Simulation summary

We ran PET-OMat-S (machine-learned potential) on CoCuFe₂Ni in P4mm and found that its formation enthalpy is 0.0 eV/atom.
We ran r2SCAN on SrRh6Sn3As in P-6m2 (+4.5% shear strain between [11-20] and [1-100]) and found that its nearest-neighbor distance averaged over all atoms is 2.609 Å, its minimum first-shell distance around As is 2.460 Å and its largest As–ligand distance in the first coordination shell is 2.577 Å.
When ordered Cd₀.₂₅Hg₀.₂₅Zn₀.₅S in I4̄2m (under uniaxial strain of -1% in the [001] direction) is calculated with HSE06, the lattice parameter along the a axis is 5.655 Å, the cell parameter along the c axis is 11.34 Å, the crystal density is 5.240 g/cc, the nearest-neighbor distance averaged over all atoms is 2.411 Å, the minimum first-shell distance around S is 2.368 Å and the largest S–ligand distance in the first coordination shell is 2.547 Å.
When FeNi2Ga in Fm-3m (spins up-up-down-down) is calculated with PBEsol, the nearest-neighbor distance averaged over all atoms is 2.455 Å.
When ordered Ti₀.₂₅Zr₀.₇₅SSe in P3m1 (under uniaxial strain of +0.5% in the [11̄00] direction) is calculated with HSE06+D3, the calculated E_gap is 0.9 eV.
When FeMgSc₂ in P4/mmm ((001) biaxial strain, ε = +1%) is calculated with PBEsol, the density of states within about 0.2 eV of the Fermi energy is 0.471 states/eV per atom, the strain-induced change in total energy is 1.763 meV atom⁻¹ and the mean in-plane stress σ∥ (positive = tensile) is 1.444 GPa.
When InNb₂PdV₂ in Cmm2 (under uniaxial strain of -1.6% in the [010] direction) is calculated with r2SCAN, the lattice parameter along the a axis is 3.385 Å, the unit-cell parameter b is 13.50 Å, the cell parameter along the c axis is 8.530 Å, the crystal density is 8.670 g/cc, the nearest-neighbor distance averaged over all atoms is 2.665 Å and the minimum first-shell distance around Pd is 2.682 Å.
We ran DD-r2SCANH on MnO₄Rb₃ in I4̄2m (at 1 GPa) and found that its net magnetization is 0.2 μB/atom.
We ran PBEsol on L10 NiFe in P4/mmm (+2.25% shear strain between [100] and [001]) and found that its density of states within about 0.2 eV of the Fermi energy is 0.646 states/eV per atom, its Fermi-surface average of vF is 4.507 10⁵ m/s, its spin polarisation in the vicinity of the Fermi level is -31.17 %, its largest local magnetic moment (spin contribution) is 2.532 μ_B, its strain-induced change in total energy is 2.498 meV atom⁻¹ and its τ is 3.293 GPa. Experimentally, unstrained Fe0.5Ni0.5 (alloy, Fm-3m) has an ordered moment of 2.6 μB (for Fe, neutron diffraction and magnetometry).
We ran PET-OMat-S (machine-learned potential) on Co₂O₆Sb in P3̄1m and found that its lowest zone-center optical phonon frequency (negative if imaginary) is 180.5 cm^-1.
We ran r2SCAN+rVV10 on F₂MnS₆ in C2/m (collinear AFM, moments changing sign from one (001) plane to the next) and found that its crystal density is 2.859 g/cc and its nearest-neighbor distance averaged over all atoms is 2.087 Å.
We ran HSE06 on CuNZr₃ in Cmcm and found that its calculated E_gap is 0.0 eV.
We ran optB88-vdW+SOC on UPdAl in P-62m and found that its calculated E_gap is 0.0 eV.
When Al₃Co₂W₃ in P6̄2m ((112̄0) biaxial strain, ε = -2.4%) is calculated with r2SCAN, the atomic volume is 14 Å^3/atom.
When Ba₃Cu₆Ge₂Si in C2/m ((001) biaxial strain, ε = +0.75%) is calculated with PBEsol, the density of states within about 0.4 eV of the Fermi energy is 0.432 states/eV per atom and the mean in-plane stress σ∥ (positive = tensile) is 1.416 GPa.
We ran HSE06 on chalcopyrite silver aluminium telluride (at 4.5 GPa) and found that its atomic volume is 28 Å^3/atom. In the lab, AgAlTe2 (I-42d) at ambient pressure shows a volume of 29.31 Å³/atom (diffraction).
We ran LDA on Sc2FeSn4Ge2 in I4/mmm (remark: doubtful) and found that its density of states within about 0.2 eV of the Fermi energy is 0.242 states/eV per atom.
When Ag₃Cu₄Hf₄Pd in Pmm2 is calculated with PET-MAD-S 1.6 (machine-learned potential), the relative energy E_rel (reference: I4mm ordering) is -1.670 meV atom⁻¹.
We ran HSE06 on Ir₃Mg₄Pd₃Ta₂ in P4/mmm and found that its atomic volume is 15 Å^3/atom.
When Pb3S2Te in P-3m1 (P-3m1 order with 33% unlike pairs) is calculated with TPSS, the calculated E_gap is 0.6 eV.
We ran r2SCAN on nickel digermanide in C2/m and found that its lattice parameter along the a axis is 8.303 Å, its unit-cell parameter b is 3.660 Å, its cell parameter along the c axis is 6.963 Å, its crystal density is 7.531 g/cc, its nearest-neighbor distance averaged over all atoms is 2.427 Å and its angle between the a and c axes of the conventional cell is 121.8 °.
We ran r2SCAN on ZrAuIn in P42/mmc and found that its crystal density is 9.523 g/cc and its nearest-neighbor distance averaged over all atoms is 2.838 Å.
When Y3PdZn2 in P4/mmm (+1.2% uniaxial strain along [001]) is calculated with TM, the calculated E_gap is 0.0 eV.
We ran BEEF-vdW on LuPd₄ in I4/m and found that its formation enthalpy is -0.7 eV/atom.
We ran rev-vdW-DF2 on Ni2O3 in R-3m (at 4.5 GPa) and found that its density of states within about 0.2 eV of the Fermi energy is 0.404 states/eV per atom.
When CaAuGa in Pnma is calculated with r2SCAN, the lattice parameter along the a axis is 7.312 Å, the unit-cell parameter b is 4.544 Å, the cell parameter along the c axis is 7.673 Å, the crystal density is 7.992 g/cc and the nearest-neighbor distance averaged over all atoms is 2.786 Å. Experimentally, it has a = 7.282, b = 4.542, c = 7.733 Å (X-ray diffraction, on the paper's own axes).
When YCo2Si2 in I4/mmm is calculated with PBEsol, the density of states within about 0.4 eV of the Fermi energy is 0.610 states/eV per atom.
When LaNiO₃ in Imma is calculated with PBEsol, the density of states within about 0.2 eV of the Fermi energy is 0.363 states/eV per atom.
We ran non-SCC DFTB+LJ (tight binding) on C₈H₁₀ in Pbca and found that its calculated E_gap is 8.1 eV.
When Cs2RbFeF6 in I4/m is calculated with PET-OMat-S (machine-learned potential), the lowest zone-center optical phonon frequency (negative if imaginary) is 25.65 cm^-1.
When Al₈Gd₂Ge₄HgPt in C2/m is calculated with PBEsol, the crystal density is 6.380 g/cc, the nearest-neighbor distance averaged over all atoms is 2.587 Å, the lattice parameter along the a axis is 20.70 Å, the unit-cell parameter b is 4.205 Å, the cell parameter along the c axis is 7.329 Å and the angle between the a and c axes of the conventional cell is 96.87 °.
We ran PBEsol on HgMg₂SeTe₂ in C222 and found that its directionally averaged hole effective mass (harmonic mean) is 0.375 m_e.